Simulation summary

Q: What does PBEsol give for ordered Hf0.5Zr0.5O2 in Pc, monoclinic (+2.25% strain along the [001] axis, no transverse cell relaxation) (remark: doubtful)?
A: The directional harmonic mean hole mass ⟨1/mh*⟩⁻¹ is 2.529 m0.

Q: What does PBE give for Co9MoNb2 in P63mc, hexagonal?
A: The net magnetization is 0.86 μB/atom.

Q: What does PBEsol give for tetragonal PtS ((001)-plane biaxial strain: -0.75%)?
A: The lattice strain Δd/d0 of the (001) planes is 0.645 %.

Task: estimate the PBE result for ordered PbSn2S0.5Se2.5 in Cm, monoclinic.
Answer: V/N 28.3 Å³ per atom

Task: estimate the PBEsol result for SnAgNi2 in Fm-3m, cubic.
Answer: lattice parameter along the a axis 6.087 angstrom, volumetric mass density 10.13 g cm⁻³, average nearest-neighbor distance 2.636 angstrom, shortest Ag–X distance (X in the first shell) 2.636 angstrom and distance from silver to the furthest atom in its first coordination sphere 2.636 angstrom

Task: estimate the r2SCAN result for NiLa4NaO8 in Cmmm, orthorhombic.
Answer: maximum local spin moment 0.830 Bohr magnetons

Q: What does LAK give for Al2GaYN4 in C2/m, monoclinic (remark: doubtful: it relaxed to a cell whose proportions differ from the given one's by over 8%)?
A: The V/N is 10.9 Å³ per atom.

Task: estimate the LDA result for ordered PbS0.5Se0.5 in Amm2, orthorhombic (remark: doubtful: it includes the strain energy of another functional's geometry).
Answer: formation energy from the elements -0.46 eV/atom

Q: What does HSE06@PBE give for Zn3SSeTe in Cm, monoclinic?
A: The calculated band-gap energy is 1.87 eV.

Task: estimate the rev-vdW-DF2 result for InBNAs in P3m1, trigonal.
Answer: DOS within ~0.2 eV of EF 0.375 states/eV per atom

Task: estimate the SCAN result for ordered Cd0.75Zn0.25Se0.25Te0.75 in R3m, rhombohedral (under 0.5 GPa).
Answer: calculated band-gap energy 0.69 eV

Task: estimate the SevenNet-l3i5 (machine-learned potential) result for CuSbF4 in Cmmm, orthorhombic (under 6 GPa) (remark: doubtful: it relaxed to a cell whose proportions differ from the given one's by over 8%).
Answer: V/N 14.0 Å³ per atom

Task: estimate the PET-MAD-S 1.6 (machine-learned potential) result for AlIn2P2As in P3m1, trigonal.
Answer: formation energy from the elements -0.45 eV/atom

Q: What does r2SCAN give for Mn2YGe2C in P4/mmm, tetragonal (antiferromagnetic order between adjacent (110) planes)?
A: The DOS within ~0.4 eV of EF is 0.450 states/eV per atom and the maximum local spin moment is 2.588 Bohr magnetons.

Task: estimate the PBEsol result for a two-dimensional (2D) nanosheet of InS.
Answer: EA 4.69 eV

Q: What does PBE give for Mn3Sr4P5 in Amm2, orthorhombic?
A: The V/N is 22.7 Å³ per atom.

Q: What does MACE-MPA-0 (machine-learned potential) give for Fe2BiTiO6 in R3, rhombohedral (remark: not the ground state)?
A: The arithmetic mean of the Voigt and Reuss shear moduli is 32.43 GPa, the Young's modulus E in the Hill approximation is 89.44 GPa, the C11 is 200.2 GPa, the C12 is 104.2 GPa, the C13 is 87.65 GPa and the C33 is 159.9 GPa.

Task: estimate the LDA result for ordered Zn0.8Hg0.2S in I-4m2, tetragonal.
Answer: bulk modulus K 83 GPa

Q: What does MS2 give for Heusler InAu2Lu?
A: The DOS within ~0.2 eV of EF is 0.402 states/eV per atom and the avg. Fermi velocity vF is 8.984 10⁵ m/s.

Task: estimate the PBE+D3(BJ) result for AlCuBr4 in Cmmm, orthorhombic.
Answer: V/N 24.6 Å³ per atom
When AlCuBr4 (P-42c) is measured, the volume is 29.04 Å³/atom (293 K, diffraction).

Task: estimate the PBE0@PBE result for a two-dimensional (2D) nanosheet of AuI.
Answer: calculated band-gap energy 3.72 eV

Q: What does rVV10 give for CrPtS4 in P2/m (+2% biaxial strain in the (100) plane)?
A: The distance from chromium to the furthest atom in its first coordination sphere is 2.421 angstrom and the lattice strain Δd/d0 of the (100) planes is -2.031 %.

Task: estimate the r²SCAN+rVV10 result for cubic MnSrO3.
Answer: net magnetization 0.00 μB/atom

Task: estimate the PBEsol result for SnInAgCu in P3m1, trigonal ((10-10)-plane biaxial strain: +1%).
Answer: DOS within ~0.2 eV of EF 0.379 states/eV per atom, avg. Fermi velocity vF 9.623 10⁵ m/s, strain energy 1.019 meV per atom and ⟨σ∥⟩ (tension positive) 1.031 GPa

Task: estimate the PBE result for TiZrO4 in Cmmm (on the lattice of HfZrO4) (remark: doubtful).
Answer: average electron effective mass 1.11 m0

Task: estimate the HSE06@PBE result for CsBSe3 in P21/c, monoclinic (uniaxial strain ε = -3% along [010]).
Answer: calculated minimum direct band gap 2.652 eV

Task: estimate the PBEsol result for SbTaO4 in Cmmm, orthorhombic.
Answer: volumetric mass density 7.546 g cm⁻³, average nearest-neighbor distance 2.028 angstrom, lattice parameter along the a axis 7.058 angstrom, cell length b 7.200 angstrom, lattice parameter c 3.176 angstrom and mean distance d_avg of the 6 nearest atoms from the Ta site 2.009 angstrom
When SbTaO4 (stibiotantalite, Pna21) is measured, the density is 7.5 g/cm³ (single crystal, specific gravity).

Task: estimate the MACE-MPA-0 (machine-learned potential) result for Ti2MnFe in P4/mmm.
Answer: bulk modulus K 178 GPa

Task: estimate the PBEsol result for ordered Ba0.5Sr0.5ZrO3 in Cm, monoclinic (constrained to the BaSrTi2O6 lattice).
Answer: average nearest-neighbor distance 2.108 angstrom and mean distance d_avg of the 6 nearest atoms from the Zr site 1.978 angstrom

Task: estimate the LDA result for chalcopyrite CuBS2 ((001)-plane biaxial strain: +2.4%).
Answer: directional harmonic mean hole mass ⟨1/mh*⟩⁻¹ 0.617 m0

Q: What does LDA give for W3NbSe8 in Imm2, orthorhombic (remark: doubtful)?
A: The DOS within ~0.4 eV of EF is 0.264 states/eV per atom.

Task: estimate the r2SCAN result for Ag3La3Si2Ge in P-6, hexagonal ((0001)-plane biaxial strain: -0.5%).
Answer: calculated band-gap energy 0.00 eV